Q: What does GGA-PBE give for orthorhombic TiSnS4 in #74?
A: The cell length a is 6.980 angstrom, the cell parameter along the b axis is 7.435 angstrom, the length of lattice vector c is 10.38 angstrom, the density is 3.633 g/cm³, the average distance from each atom to its closest neighbor is 2.482 angstrom and the shortest Sn–X distance (X in the first shell) is 2.573 angstrom.

Task: estimate the GGA-PBEsol result for TiO2(B) in C2/m (+2.4% biaxial strain in the (001) plane).
Answer: cell length a 12.46 angstrom, cell parameter along the b axis 3.823 angstrom, length of lattice vector c 6.439 angstrom, density 3.626 g/cm³, average distance from each atom to its closest neighbor 1.868 angstrom and shortest Ti–X distance (X in the first shell) 1.765 angstrom
In experiments on TiO2 (C2/m), a = 12.197, b = 3.754, c = 6.535 Å (on the paper's own axes). In experiments on unstrained TiO2 (TiO2(B), monoclinic, C2/m), the density is 3.73 g/cm³.